Simulation summary

In experiments on undoped AlP (F-43m), the band gap is 2.5 eV. Boron replacing aluminum (B_Al) in zinc-blende AlP (F-43m) (1 in every 27 substituted) was studied in r2SCAN+rVV10, where its computed widest gap near the Fermi level equals 1.799 eV and its computed gap between filled and empty levels equals 1.799 eV. Within HISS+SOC, Pb5SnSSe5 (P1) is found to have a computed widest gap near the Fermi level of 0.367 eV and a computed gap between filled and empty levels of 0.367 eV. LuCd8S9 (Cm) (middle dopant pair) was studied in vdW-DF, where its computed widest gap near the Fermi level equals 1.624 eV and its computed gap between filled and empty levels equals 0.000 eV. A neutral vacancy on the sulfur sublattice (V_S) (site 4 of 4) in MgCd2S2Se (Cm) (36-atom supercell) was studied in DD-r2SCANH, where its computed widest gap near the Fermi level equals 2.968 eV and its computed gap between filled and empty levels equals 2.968 eV. Within HSEsol, lithium niobate-type ZnGeO3 is found to have a computed widest gap near the Fermi level of 3.929 eV and a computed gap between filled and empty levels of 3.929 eV. Within LMBJ, indium replacing germanium (In_Ge) (site 1 of 2) in ordered Sn0.0625Ge0.125Si0.8125 (P-42m) (1 in every 4 substituted) is found to have a computed widest gap near the Fermi level of 0.313 eV and a computed gap between filled and empty levels of 0.000 eV. In experiments on undoped MgGeO3 (Pbca), the optical gap is 5.68 eV (polycrystal, 295 K, diffuse reflectance). Si substituting for Mg in ilmenite-type MgGeO3 (R-3) (1 in 8) was studied in optB88-vdW, where its computed widest gap near the Fermi level equals 2.632 eV and its computed gap between filled and empty levels equals 1.339 eV. Neutral antisite silicon on the germanium sublattice (Si_Ge) in In2GeSiO7 (Cm) (44-atom supercell) was studied in RS-DDH, where its computed widest gap near the Fermi level equals 5.487 eV and its computed gap between filled and empty levels equals 5.487 eV.